Task: estimate the DFT-PBEsol result for La$_{2}$CoIr$_{3}$B$_{4}$C$_{2}$ (space group C222, no. 21).
Answer: volume 12.5 Å³/atom

Task: estimate the DFT-PBEsol result for Ga$_{2}$GeO$_{5}$ (space group Pnnm, no. 58) (at 10 GPa).
Answer: volume 11.6 Å³/atom

Q: What does DFT (LDA) give for RuCu$_{2}$Al$_{4}$ (space group Cmmm, no. 65)?
A: The volume is 13.9 Å³/atom.

Q: What does DFT-HSE06 give for PtCu (space group P2$_{1}$3, no. 198)?
A: The volume is 13.9 Å³/atom.

Task: estimate the DFT-PBEsol result for FeSbTe (space group P2$_{1}$/c, no. 14) (+0.75% uniaxial strain along [100]).
Answer: volume 19.8 Å³/atom

Task: estimate the SG4 result for CuIn$_{6}$Sb$_{2}$ (space group P$\bar{6}$2m, no. 189).
Answer: volume 24.4 Å³/atom

Task: estimate the PET-OMat-S+D3(BJ) (machine-learned potential) result for CsAlF4 (space group P4/mmm).
Answer: volume 15.3 Å³/atom
In the lab, CsAlF4 (P-62m) shows a volume of 16.12 Å³/atom (diffraction).

Task: estimate the HSE12s result for ScPd2Ga4 (space group R-3m) (-2% uniaxial strain along [11-20]).
Answer: volume 16.7 Å³/atom

Q: What does SevenNet-0+D3(BJ) (machine-learned potential) give for C$_{5}$H$_{10}$F$_{6}$N$_{2}$O$_{4}$S$_{2}$ (space group P2$_{1}$/c, no. 14)?
A: The volume is 10.4 Å³/atom.
Experiment gives it a volume of 11.18 Å³/atom (133 K, diffraction).

Q: What does HSE06+D3 give for C$_{2}$H$_{5}$N$_{11}$O$_{2}$ (space group P$\bar{1}$, no. 2)?
A: The volume is 10.5 Å³/atom.
Experiment gives it a volume of 10.44 Å³/atom (153 K, diffraction).

Q: What does DFT-r2SCAN give for WNi$_{2}$ (space group Cmcm, no. 63) (-1% biaxial strain in the (001) plane)?
A: The volume is 12.0 Å³/atom.

Q: What does rigid-ion Morse (force field) give for Zr$_{2}$SnSiO$_{8}$ (space group Imm2, no. 44)?
A: The volume is 11.5 Å³/atom.

Task: estimate the BEEF-vdW result for Pt$_{5}$Rh$_{2}$Al$_{7}$ (space group Cmmm, no. 65).
Answer: volume 14.5 Å³/atom

Task: estimate the DFT (LDA) result for PdSe$_{6}$Br$_{2}$ (space group P$\bar{1}$, no. 2) (remark: doubtful: it relaxed to a cell whose proportions differ from the given one's by over 8%).
Answer: volume 23.8 Å³/atom

Task: estimate the MACE-MPA-0 (machine-learned potential) result for LiHfRhSn (space group F$\bar{4}$3m, no. 216).
Answer: volume 16.5 Å³/atom

Q: What does MACE-MPA-0 (machine-learned potential) give for AgRuNi$_{2}$C (space group P4/mmm, no. 123)?
A: The volume is 12.0 Å³/atom.

Task: estimate the DFT-r2SCAN result for RbSeO$_{2}$F (space group P2$_{1}$/m, no. 11) (+1.6% biaxial strain in the (001) plane).
Answer: volume 20.6 Å³/atom

Task: estimate the r2SCAN+SOC result for Ti6AgIn (space group Pm-3) (at 1.5 GPa).
Answer: volume 17.1 Å³/atom

Q: What does PET-OMAD-S (machine-learned potential) give for Sr$_{2}$CaMgCu$_{4}$Sb$_{4}$ (space group C2/m, no. 12) (+1% biaxial strain in the (001) plane)?
A: The volume is 23.1 Å³/atom.

Q: What does r2SCAN+D3(BJ) give for C18H12N2S2 (space group P-1) (at 2 GPa)?
A: The volume is 9.3 Å³/atom.

Task: estimate the PET-OMAD-S (machine-learned potential) result for YFeGa (space group P4/nmm, no. 129) (-2% biaxial strain in the (110) plane).
Answer: volume 17.8 Å³/atom

Task: estimate the MACE-MPA-0 (machine-learned potential) result for Ti$_{2}$Ni$_{12}$Si$_{7}$ (space group P$\bar{3}$, no. 147).
Answer: volume 12.1 Å³/atom

Task: estimate the HSE06+D3 result for chlorine (space group Cmce, no. 64) (at 1.5 GPa).
Answer: volume 26.0 Å³/atom
When Cl (Cmce) at ambient pressure is measured, the volume is 29.12 Å³/atom (160 K, diffraction).

Task: estimate the TM result for VMo5Ge2 (space group P-4m2).
Answer: volume 14.7 Å³/atom